{"compound": "Cu3VO4", "space_group": "I-42m", "method": "HSE06", "calculated bandgap [eV]": 1.81, "experimental value": "optical gap = 1.17 eV (roughly, at an unstated temperature, by diffuse reflectance, on a powder)"}
{"compound": "ZrNiGa", "space_group": "P-62m", "method": "r²SCAN", "average volume per atom [Å³/atom]": 15.5}
{"compound": "KPO2Br2", "space_group": "C2/c", "method": "r²SCAN+rVV10", "average volume per atom [Å³/atom]": 24.7}
{"compound": "ordered Zr0.75Ti0.25O2", "space_group": "Pc", "method": "r²SCAN", "rigidity modulus [GPa]": 81.4, "E [GPa]": 215}
{"compound": "AgSCN", "space_group": "P63mc", "method": "r²SCAN", "heat of formation [eV atom⁻¹]": 0.24, "experimental value": "AgSCN (C2/c): formation enthalpy = 21.9 kcal/mol (calorimetry)"}
{"compound": "CsPt4Ge4", "space_group": "I4/m", "method": "r²SCAN, for the best-conducting or the mean polarisation", "lowest plasmon energy (best-conducting or mean polarization) [eV]": 12.90}
{"compound": "Ba2PdTe", "space_group": "R-3m", "method": "HSE06", "calculated minimum direct energy gap [eV]": 1.10}
{"compound": "Li8GeO6", "space_group": "P31m", "method": "HSE06", "calculated minimum direct energy gap [eV]": 5.38, "crystallographic density Dx [g cm⁻³]": 2.74}